Calculated properties

## AlPtCoRh in Pmmm, spin-parallel state
PBEsol results
computed bandgap: 0.00 eV

## RhPtNiGa in F-43m, +2.25% biaxial strain in the (110) plane, other dimensions held
PBEsol results
computed bandgap: 0.00 eV

## MgGeO$_{3}$ in P2$_{1}$/m, uniaxially strained by +3% along [010]
HSE06+D3 results
computed bandgap: 4.92 eV
experiment: unstrained MgGeO3 (Pbca): optical gap = 5.68 eV (polycrystal, 295 K, diffuse reflectance)

## SiCl$_{4}$ in I-43m
PBEsol results
computed bandgap: 5.64 eV